compound  space group  system  experiment  functional  result
tetragonal ordered MgSe0.4Te0.6  I-4m2  -  -  LAK  formation energy -1.13 eV/atom
orthorhombic In2AlN3  Cmc2_1  (100)-plane biaxial strain: -2.4%, cell clamped out of plane  -  PW91  mean electron effective mass 0.14 m_e
Ge2BiSbS5  R3m  -  -  vdW-DF-cx  volume 23.4 Å³/atom
fcc Ca  -  -3% [001] uniaxial strain  unstrained Ca (Fm-3m): band gap = 0 eV (a metal, no gap)  DFT-PBE  calculated band gap 0.00 eV
tetragonal Cs2BaPbCl6  P4/mmm  -  -  DFT-PBE  lattice constant a 5.896 Å; lattice constant c 11.78 Å; density 3.338 g/cm³; mean distance to the nearest neighbour 3.133 Å; shortest distance from Pb to its first shell of neighbours 2.838 Å; longest distance from Pb to its first shell of neighbours 2.948 Å
rhombohedral ordered Sn0.2Si0.8C  R3m  -  -  GFN1-xTB (tight binding)  elastic constant C13 81.31 GPa; elastic constant C33 421.2 GPa; elastic constant C44 92.91 GPa; Poisson's ratio (Hill average) 0.246; Vickers hardness (empirical estimate) 18.41 GPa; longitudinal speed of sound in a polycrystal 9.345 km/s
tetragonal ordered Zr0.75Ti0.25O2  I-42m  -  -  DFT-PBEsol  static dielectric constant 42.9
cubic MnSe2  Pa-3  NSP calculation  -  DFT-PBE  lattice constant a 5.864 Å; density 7.013 g/cm³; mean distance to the nearest neighbour 2.425 Å